Task: estimate the PBEsol result for Ge2 La1 Ta2 (I4/mmm, #139) (-1.5% (100) biaxial strain).
Answer: mean atomic volume 20 Å^3/atom

Q: What does PET-MAD-S 1.6 (machine-learned potential) give for Ru1 S4 Sr2 (I4/mmm, #139) (pressurized to 2 GPa)?
A: The mean atomic volume is 22 Å^3/atom.

Task: estimate the r²SCAN result for Hf1 Mg1 Rh4 Zn2 (P4/mmm, #123) (P4/mmm-ordered, unlike-pair fraction 100%).
Answer: mean atomic volume 14 Å^3/atom

Q: What does r²SCAN give for As1 Ta1 (I4₁md, #109)?
A: The mean atomic volume is 17 Å^3/atom.

Q: What does PET-MAD-S 1.6 (machine-learned potential) give for ordered GeS₀.₅Se₀.₂₅Te₀.₂₅ (R3m, #160) (R3m-ordered, unlike-pair fraction 10%)?
A: The mean atomic volume is 23 Å^3/atom.

Q: What does HSE06 give for ordered Ni₃Sn₀.₂₅Si₀.₇₅ (P4/mmm, #123)?
A: The mean atomic volume is 11 Å^3/atom.

Task: estimate the PBEsol result for ordered Ba₀.₅Sr₀.₅InSb (P-3m1, #164).
Answer: mean atomic volume 34 Å^3/atom

Q: What does HSE06 give for NiAs-type AlAs (P6₃/mmc, #194) (uniaxial [0001] strain of +1%)?
A: The mean atomic volume is 18 Å^3/atom.
Experimentally, unstrained AlAs (F-43m) has a volume of 22.67 Å³/atom (diffraction).

Q: What does r²SCAN give for Zr3Ti2Si3 (Cmcm)?
A: The mean atomic volume is 18 Å^3/atom.

Task: estimate the PBEsol result for Al4 Cu1 Pt2 (R-3m, #166).
Answer: mean atomic volume 15 Å^3/atom

Task: estimate the SevenNet-0 (machine-learned potential) result for Gd3 In3 Pt2 (P-62m, #189).
Answer: mean atomic volume 24 Å^3/atom

Q: What does r²SCAN give for Al1 La2 Se6 Ti1 (Fm-3m, #225)?
A: The mean atomic volume is 24 Å^3/atom.

Q: What does PET-MAD-S 1.6 (machine-learned potential) give for P2 Pd8 Sb1 (C2/m, #12)?
A: The mean atomic volume is 15 Å^3/atom.

Task: estimate the MS2 result for Fe1 O6 Pb2 Ta1 (P4/mmm, #123) (remark: not the ground state; doubtful: the run may have ended in a false, metastable or unconverged electronic or spin state).
Answer: mean atomic volume 12 Å^3/atom

Task: estimate the r²SCAN result for Mo1 N6 Ta1 W4 (P-6m2, #187).
Answer: mean atomic volume 10 Å^3/atom

Q: What does PBEsol give for Co1 Si2 V5 (P-4m2, #115) (uniaxial [110] strain of +3.6%)?
A: The mean atomic volume is 12 Å^3/atom.